Simulation summary

DFT (PBEsol) gives La2Rh3Ni (R-3m) a N(E) within ~0.4 eV of E_F of 0.625 states/eV per atom, a G_VRH of 45.14 GPa, an E_Hill of 122.8 GPa, a c11 of 220.3 GPa, a c12 of 109.8 GPa and a c13 of 105.9 GPa.
DFT (r2SCAN) gives In5NP3As (Imm2, No. 44) (-3% [100] uniaxial strain, lateral dimensions fixed) (remark: without LO-TO splitting) a top zone-centre optical mode of 431 cm^-1.
hybrid DFT (HSE06) gives CaFe2S4 (I4/m, No. 87) (remark: without LO-TO splitting) a top zone-centre optical mode of 393 cm^-1.
MACE-MPA-0 (machine-learned potential) gives lithium orthotantalate (C2/m, No. 12) an average volume per atom of 9.7 Å3/atom. As measured, Li3TaO4 (C2/c) has a volume of 9.43 Å³/atom (293 K, diffraction).